DFT results

Cd3Zn3STe5 in Cm, biaxially strained by -1% in the (001) plane by PET-OMAD-S (machine-learned potential) -> energy relative to the unstrained cell 1.657 meV/atom, mean in-plane stress, positive in tension -0.904 GPa
Sr2PtO2S2 in Imm2, at 9 GPa by PBE -> lattice constant a 3.990 Å, lattice constant b 4.472 Å, lattice constant c 13.78 Å, density 6.301 g/cm³, mean distance to the nearest neighbour 2.234 Å, shortest distance from O to its first shell of neighbours 2.018 Å
FeNiF4 in Cmmm by PET-OMat-S (machine-learned potential) -> volume 12.2 Å³/atom
RbPb2O6I in Fm-3m by optB88-vdW (remark: doubtful) -> hole mass (harmonic mean over directions) 3.001 m_e
yttrium tantalate in P2_1 by LDA -> hole mass (harmonic mean over directions) 1.820 m_e
anatase-type stannic oxide, biaxially strained by -4.5% in the (100) plane by PBEsol -> lowest optical phonon at the zone centre (negative if imaginary) 116.1 cm⁻¹, mean electronic relative permittivity 3.941, long-wavelength refractive index (mean over directions) 1.985; vs measured: unstrained SnO2 (P42/mnm): refractive index = 2.09 (at 589 nm); unstrained SnO2 (rutile, P42/mnm): electronic permittivity = 4 (directional average)
Cr3Fe3Ge2 in Amm2 by PBEsol -> density 8.378 g/cm³, mean distance to the nearest neighbour 2.474 Å, lattice constant a 4.139 Å, lattice constant b 5.020 Å, lattice constant c 8.944 Å, mean distance from the Ge site to its 12 nearest neighbours 2.556 Å
ordered Sn0.5Si0.5O2 in F-43m by PBE -> lattice constant a 8.167 Å, density 2.570 g/cm³, mean distance to the nearest neighbour 1.669 Å
paraelectric LN, 16 GPa by HSE06@PBE -> calculated band gap 4.72 eV; vs measured: LiNbO3 (trigonal, R3c) at ambient pressure: band gap = 4.2 eV (single crystal)
AgNi2Al in F-43m, 6 GPa by CHGNet 0.3.0 (machine-learned potential) -> volume 12.6 Å³/atom
Cr3TaCN3 in P3m1, -0.8% uniaxial strain along [0001] by PET-MAD-S 1.6 (machine-learned potential) -> volume 8.9 Å³/atom
In3PAs2 in I-4m2 by LAK (remark: without LO-TO splitting) -> top optical phonon 303 cm-1
TaWS2Te2 in P-6m2 by r2SCAN+D3(BJ) -> volume 22.2 Å³/atom
Ga5InN6 in Cm by PBEsol -> density 6.315 g/cm³, mean distance to the nearest neighbour 1.957 Å, lattice constant a 11.96 Å, lattice constant b 3.233 Å, lattice constant c 7.720 Å, β of the conventional cell 105.3 °
Mg2HfZrO6 in Fm-3m by PBEsol -> lowest optical phonon at the zone centre (negative if imaginary) -304.1 cm⁻¹
rutile hafnia, biaxially strained by +1.6% in the (001) plane by PBEsol -> volume 12.6 Å³/atom; vs measured: unstrained HfO2 (P21/c): volume = 11.53 Å³/atom (diffraction)
Ga2Al4PAs5 in Cm by r2SCAN (remark: doubtful: it includes the strain energy of another functional's geometry) -> energy of formation -0.58 eV/atom
ordered In0.5Ga0.5S in P-6m2 by PBE+D3(BJ) -> mean electron mass 0.16 m_e
MgNiFe4O8 in R3m by r2SCAN (remark: not the ground state) -> lattice constant a 5.971 Å, lattice constant c 14.50 Å, density 4.833 g/cm³, mean distance to the nearest neighbour 1.955 Å
ordered W0.5Mo0.5O3 in Pmm2, +1.5% axial strain in the [001] direction by PBEsol -> longest distance from W to its first shell of neighbours 1.898 Å, mean transverse strain -0.225 %
Sb2AsPF in C2/m, biaxially strained by +1% in the (001) plane by PBE+D3(BJ) -> calculated band gap 0.00 eV
CaTi2SnO6 in P4/mmm by PBEsol+U -> calculated smallest direct gap 1.985 eV
KO4I in F-43m by PBE (remark: without LO-TO splitting) -> top optical phonon 802 cm-1
ordered ZnSe0.5Te0.5 in Pm, biaxially strained by -1.5% in the (001) plane by Stillinger-Weber (force field) -> volume 25.1 Å³/atom